Calculated properties

The (110) face of chalcopyrite CdGeAs$_2$ [I-42d] (4.2 Å slab) was studied in DFT-LDA (remark: doubtful: it includes the strain energy of another functional's geometry), where its surface formation energy equals 0.58 J m-2. Within vdW-DF-cx, a Bi$_{Sn}$ center in stannite-type Cu$_2$ZnSnSe$_4$ (1 out of 4) (remark: doubtful: it includes the strain energy of another functional's geometry) is found to have an energy of substitution of 0.88 eV. Experimentally, Sn (Fd-3m) has a volume of 34.19 Å³/atom (diffraction). Within AM05, alpha-Sn is found to have a volume of 35.7 Å³ per atom. Hf$_4$CN$_3$ [R-3m] was studied in DFT (PBEsol), where its near-Fermi-level density of states (DOS, window half-width ≈ 0.4 eV) equals 0.236 states/eV per atom. Co4Mn3WP4 [Pm] was studied in DFT (PBE), where its average distance from W to its 15 nearest neighbors equals 2.740 Å and its average distance from Mn to its 15 nearest neighbors equals 2.719 Å. A neutral v$_{Si}$ center in niobium silicide NbSi$_2$ [P3$_2$12] (in the niobium-rich limit, using a cell of 27 atoms) was studied in PET-OMat-S (machine-learned potential), where its defect formation energy equals 1.36 eV. In experiments on CoTiO3 (R-3), the ordered moment is 3.08 μB (ilmenite, for Co, 1.5 K, neutron powder diffraction). CoTiO3 [R-3] was studied in DFT-LDA, where its near-Fermi-level density of states (DOS, window half-width ≈ 0.4 eV) equals 0.560 states/eV per atom, its electron spin polarization in an energy window around E$_F$ equals -95.29 % and its maximum spin magnetic moment on a single atom equals 2.493 μB. Zn substituting for Pd in Pd [Fm-3m] (1 in 27) was studied in DFT (r2SCAN), where its energy of substitution equals -1.69 eV. A C$_{N}$ center in zirconium aluminum nitride ZrAlN$_2$ [P-3m1] (25% C-doped) was studied in WC, where its near-Fermi-level density of states (DOS, window half-width ≈ 0.4 eV) equals 0.216 states/eV per atom. The (0001) surface of K2O [P-3] (4.5 Å film) was studied in DFT (PBE), where its average nearest-neighbor distance equals 2.630 Å, its slab thickness between the outermost nuclei equals 2.372 Å and its minimum interatomic distance equals 2.630 Å. Within r2SCAN+rVV10, SbNiO$_3$ [R3] is found to have a theoretical maximum gap around the Fermi energy of 1.719 eV and a theoretical ε(lowest unoccupied) − ε(highest occupied) of 1.719 eV. P substituting for S (site 2 of 6) in CdZn5S6 [P3m1] (1 in 18) was studied in DFT (PBEsol), where its theoretical maximum gap around the Fermi energy equals 1.570 eV and its theoretical ε(lowest unoccupied) − ε(highest occupied) equals 0.000 eV.